{"formula": "Cu₃Na₂CsAs₂", "sg": "R3̄m, rhombohedral", "xc": "r2SCAN+rVV10", "calculated density [g/cm^3]": 4.62, "E_hull (compound itself excluded from the hull) [meV/atom]": 9, "E_coh [eV atom⁻¹]": 3.06}
{"formula": "Sn₆SiO₈", "sg": "F4̄3m, cubic", "xc": "HSE", "calculated Eg^dir [eV]": 2.44}
{"formula": "TlRbCl₂", "sg": "P4/mmm, tetragonal", "xc": "r2SCAN+rVV10", "calculated density [g/cm^3]": 4.48, "E_hull (compound itself excluded from the hull) [meV/atom]": 19, "E_coh [eV atom⁻¹]": 3.18}
{"formula": "TaZrLaO₆", "sg": "P321, trigonal", "xc": "r²SCAN", "remark": "without LO-TO splitting", "highest-frequency Γ mode without LO–TO splitting [cm⁻¹]": 789}
{"formula": "potassium tetrafluoroberyllate", "sg": "Pnma, orthorhombic", "observed": "volume 14.41 Å³/atom (diffraction)", "xc": "r2SCAN+rVV10", "atomic volume [Å³/atom]": 14}
{"formula": "Nb₄TaHf", "sg": "Pm, monoclinic", "xc": "r²SCAN", "E_form [eV atom⁻¹]": 0.0}
{"formula": "BiSb", "sg": "Fm-3m", "case": "wavelength: 532, thickness: 10", "xc": "PBEsol, from the optical spectrum", "free-carrier plasma frequency ωp [eV]": 6.33}
{"formula": "AlZnYbH", "sg": "P4/nmm, tetragonal", "xc": "GGA-PBE", "calculated Eg [eV]": 0.0}
{"formula": "LiB₃", "sg": "P4₂/mmc, tetragonal", "xc": "HSE", "calculated Eg [eV]": 2.1}
{"formula": "CuSe2", "sg": "Pnnm", "observed": "CuSe2 (phase not stated): plasma energy 5.4 eV (approximate, free-carrier part with interband transitions removed, reflectivity Drude-oscillator fit)", "xc": "GGA-PBEsol", "phonon contribution to the resistivity at T = 300 K along the best-conducting axis [μΩ cm]": 23.38, "resistivity anisotropy ρ_max/ρ_min": 1.24, "phonon contribution to the electrical resistivity at 77 K (Ziman formula) [μΩ cm]": 5.02, "phonon-limited temperature coefficient of resistivity α (300 K) [% per K]": 0.35, "electron momentum relaxation time at 300 K (Drude model) [fs]": 8.1, "Drude plasma frequency ωp from PBEsol [eV]": 4.83}
{"formula": "NiScP", "sg": "Pnma, orthorhombic", "xc": "r²SCAN", "net magnetization [μ_B/atom]": 0.0}
{"formula": "Y₄H₅", "sg": "P4̄2m, tetragonal", "xc": "PBEsol, Reuss's bound at 300 K", "BR (300 K, PBEsol) [GPa]": 63}